PET-OMat-S (machine-learned potential) run on fluorite-type Al2Cu finished: shear modulus (VRH average) = 42.31 GPa, isotropic Young's modulus in the Voigt–Reuss–Hill (VRH) scheme = 110.5 GPa, second-order elastic constant C11 = 144.2 GPa, second-order elastic constant C12 = 70.58 GPa, second-order elastic constant C44 = 46.44 GPa, polycrystalline Poisson's ratio ν (Hill average) = 0.306 [measured: Al2Cu (I4/mcm): shear modulus = 41.4 GPa (4.2 K, ultrasonic pulse-echo), Young's modulus = 110 GPa, Poisson's ratio = 0.34]
DFT (PBEsol) run on MgGeN2 (R3m) finished: shear modulus (VRH average) = 70.09 GPa, isotropic Young's modulus in the Voigt–Reuss–Hill (VRH) scheme = 180.1 GPa, second-order elastic constant C11 = 261.1 GPa, second-order elastic constant C12 = 94.04 GPa, second-order elastic constant C13 = 59.98 GPa
Stillinger-Weber (force field) run on Hg5S4Te (I-4m2, no. 119) finished: shear modulus (VRH average) = 20.14 GPa, isotropic Young's modulus in the Voigt–Reuss–Hill (VRH) scheme = 54.46 GPa, second-order elastic constant C11 = 86.66 GPa, second-order elastic constant C12 = 43.27 GPa, second-order elastic constant C13 = 52.47 GPa, second-order elastic constant C33 = 83.02 GPa
DFT (PBEsol) run on GaAl2B3As6 (P3m1) finished: shear modulus (VRH average) = 56.94 GPa, isotropic Young's modulus in the Voigt–Reuss–Hill (VRH) scheme = 141.3 GPa, second-order elastic constant C11 = 163.4 GPa, second-order elastic constant C12 = 47.85 GPa, second-order elastic constant C13 = 39.88 GPa, second-order elastic constant C33 = 243.9 GPa
MACE-MPA-0 (machine-learned potential) run on TlInP2 (R3m, no. 160) finished: shear modulus (VRH average) = 20.77 GPa, isotropic Young's modulus in the Voigt–Reuss–Hill (VRH) scheme = 56.19 GPa, second-order elastic constant C11 = 95.33 GPa, second-order elastic constant C12 = 49.20 GPa, second-order elastic constant C13 = 45.34 GPa, second-order elastic constant C33 = 101.4 GPa
DFT (PBEsol) run on SrTi2SnO6 (P4/mmm, no. 123) finished: shear modulus (VRH average) = 104.3 GPa, isotropic Young's modulus in the Voigt–Reuss–Hill (VRH) scheme = 264.1 GPa, second-order elastic constant C11 = 334.0 GPa, second-order elastic constant C12 = 115.5 GPa, second-order elastic constant C13 = 116.2 GPa
GFN1-xTB (tight binding) run on WHfMo2S8 (P-6m2, no. 187) (remark: doubtful: it relaxed to a cell whose proportions differ from the given one's by over 8%) finished: shear modulus (VRH average) = 23.58 GPa, isotropic Young's modulus in the Voigt–Reuss–Hill (VRH) scheme = 61.86 GPa, second-order elastic constant C11 = 143.6 GPa, second-order elastic constant C12 = 51.63 GPa, second-order elastic constant C13 = 14.24 GPa
r2SCAN meta-GGA run on inverse spinel magnesium gallate (Imma, no. 74) finished: shear modulus (VRH average) = 101.3 GPa, isotropic Young's modulus in the Voigt–Reuss–Hill (VRH) scheme = 259.4 GPa, polycrystalline Poisson's ratio ν (Hill average) = 0.280, longitudinal wave velocity of the polycrystalline aggregate = 7.872 km s⁻¹, polycrystalline transverse sound velocity = 4.351 km s⁻¹
DFT (PBEsol) run on LiTaO3 (R-3c) finished: shear modulus (VRH average) = 103.3 GPa, isotropic Young's modulus in the Voigt–Reuss–Hill (VRH) scheme = 254.3 GPa, second-order elastic constant C11 = 293.4 GPa, second-order elastic constant C12 = 66.55 GPa, second-order elastic constant C13 = 104.2 GPa [measured: LiTaO3 (R3c): Young's modulus = 200 GPa (approximate value); LiTaO3 (trigonal, R3c): shear modulus = 92.02 GPa (298 K, Hill average of single-crystal elastic constants)]
r2SCAN meta-GGA run on In3P2As (P3m1, no. 156) finished: shear modulus (VRH average) = 32.41 GPa, isotropic Young's modulus in the Voigt–Reuss–Hill (VRH) scheme = 83.29 GPa, second-order elastic constant C11 = 114.8 GPa, second-order elastic constant C12 = 43.01 GPa, second-order elastic constant C13 = 35.73 GPa
SevenNet-l3i5 (machine-learned potential) run on CuAlSb4O12 (P2/m, no. 10) finished: shear modulus (VRH average) = 51.10 GPa, isotropic Young's modulus in the Voigt–Reuss–Hill (VRH) scheme = 135.9 GPa
revPBE run on NaBr (P63/mmc), started as P-62m finished: shear modulus (VRH average) = 8.67 GPa, isotropic Young's modulus in the Voigt–Reuss–Hill (VRH) scheme = 22.14 GPa, relative energy E_rel vs. the CsCl-type polymorph = -91.03 meV/atom, polycrystalline Poisson's ratio ν (Hill average) = 0.278, longitudinal wave velocity of the polycrystalline aggregate = 3.154 km s⁻¹, polycrystalline transverse sound velocity = 1.750 km s⁻¹ [measured: NaBr (Fm-3m): Young's modulus = 29 GPa, longitudinal speed of sound = 3.33 km/s (298 K); NaBr (rock salt, Fm-3m): shear modulus = 11.57 GPa (295 K, Hill average of single-crystal elastic constants, ultrasonic pulse), Poisson's ratio = 0.254 (300 K, Hill average of single-crystal elastic constants, ultrasonic pulse), transverse speed of sound = 1.912 km/s (300 K, Hill average of single-crystal elastic constants, ultrasonic pulse)]